Simulation summary

We ran PET-MAD-S 1.6 (machine-learned potential) on Hf2SiN4 [I-42d] (remark: without LO-TO splitting) and found that its maximum zone-center phonon frequency (no LO-TO splitting) is 851 1/cm.
When NaGdO2 [I41/amd] is calculated with PBEsol+U, the volume is 14.1 Å³/atom. When it is measured, the volume is 14.28 Å³/atom (diffraction).